willemite-II Si3N4 [I-43d], at 15 GPa
functional: r²SCAN
remark: doubtful
directional harmonic mean hole mass ⟨1/m_h*⟩⁻¹: 1.304 mₑ

ZrSiGeC [R3m, rhombohedral]
functional: PET-OMAD-S (machine-learned potential)
formation energy from the elements: 0.0 eV atom⁻¹

hcp La [P63/mmc]
functional: GGA-PBEsol
volume per atom: 35 A^3/atom
lab value: La (Fm-3m): volume = 37.03 Å³/atom (diffraction)

Gd2AsO2 [I4/mmm, tetragonal]
functional: MACE-MPA-0 (machine-learned potential)
B_0: 85 GPa

ordered W0.25Mo0.75N [P-3m1, trigonal]
functional: PET-OMAD-S (machine-learned potential)
remark: without LO-TO splitting
maximum zone-center phonon frequency (no LO-TO splitting): 619 cm-1

Li3Ag5O4 [C2/m, monoclinic]
functional: GGA-PBEsol
volume per atom: 14 A^3/atom

Si3GeSn2 [I-4m2, tetragonal], at a pressure of 3 GPa
functional: GGA-PBEsol
unit-cell parameter a: 4.075 angstrom
c lattice constant: 17.33 angstrom
calculated density: 4.552 g/cm³
average nearest-neighbor distance ⟨d_NN⟩: 2.477 angstrom
minimum first-shell distance around Ge: 2.418 angstrom
longest Ge–X distance (X = first-shell neighbor): 2.418 angstrom

MnCoB2 [Pmn21, orthorhombic], -2.4% [001] uniaxial strain
functional: GGA-PBE
computed energy gap: 0.0 eV